Al5C3N (P63mc): theory against experiment

### Lattice constant c
| source | value | notes |
|---|---|---|
| r2SCAN | 21.68 Å | calculated |
| PBEsol | 21.71 Å | calculated |
| lab | 21.59 Å | hexagonal |
| lab | 21.634 Å | hexagonal |
| lab | 21.67 Å | 8H |
| lab | 21.64 Å | E9_4 type |

### Density
| source | value | notes |
|---|---|---|
| r2SCAN | 3.02 g/cm³ | calculated |
| PBEsol | 3.014 g/cm³ | calculated |
| r²SCANh | 3.04 g/cm³ | calculated |
| PBE | 2.97 g/cm³ | calculated |
| r²SCAN+rVV10 | 3.03 g/cm³ | calculated |
| HSE06 | 3.03 g/cm³ | calculated |
| lab | 3.039 g/cm³ | X-ray density, X-ray diffraction |

### Volume
| source | value | notes |
|---|---|---|
| BEEF-vdW | 11.48 Å³/atom | calculated |
| HSE06 | 11.25 Å³/atom | calculated |
| PBE | 11.5 Å³/atom | calculated |
| vdW-DF3-opt2 | 11.49 Å³/atom | calculated |
| LDA | 11.09 Å³/atom | calculated |
| PET-OMAD-S (machine-learned potential) | 11.33 Å³/atom | calculated |
| PBEsol | 11.32 Å³/atom | calculated |
| PET-MAD-S 1.6+D3(BJ) (machine-learned potential) | 11.19 Å³/atom | calculated |
| r²SCAN+rVV10 | 11.25 Å³/atom | calculated |
| r2SCAN | 11.29 Å³/atom | calculated |
| r²SCANh | 11.22 Å³/atom | calculated |
| PET-OMat-S (machine-learned potential) | 11.5 Å³/atom | calculated |
| PET-MAD-S 1.6 (machine-learned potential) | 11.32 Å³/atom | calculated |
| lab | 11.22 Å³/atom | diffraction |